Simulation summary

α-V2O5, (100) biaxial strain, ε = +1.5% | r²SCANh | computed band gap 3.17 eV [expt.: unstrained V2O5 (orthorhombic layered (Pmmn)): optical gap = 2.38 eV (optical reflectance)]
Re5Ga (Cmmm), in the Mn5Ga lattice | MACE-MPA-0 (machine-learned potential) (remark: doubtful: it relaxed to a cell whose proportions differ from the given one's by over 8%) | lowest optical phonon at the zone centre (negative if imaginary) 136.9 cm⁻¹
Sc6SiGe2Se3 (C2/m) | HSEsol | volume 20.1 Å³ per atom
AsF3 (Pna21), pressure: 3 GPa | r²SCAN+D3(BJ) | lowest optical phonon at the zone centre (negative if imaginary) 25.58 cm⁻¹
Si3C (P31m) | PBEsol | volume 14.7 Å³ per atom
SiO2 (P6322), applied [11-20]–[1-100] shear of +3.38% | LDA | long-wavelength refractive index (mean over directions) 1.476 [expt.: unstrained SiO2 (amorphous): refractive index = 1.45 (infrared)]
In5Sn (C2) | AM05 | computed band gap 0.00 eV
Ga2Al2As2PSb (P2) | vdW-DF3-opt2 | mean electron effective mass 0.08 electron masses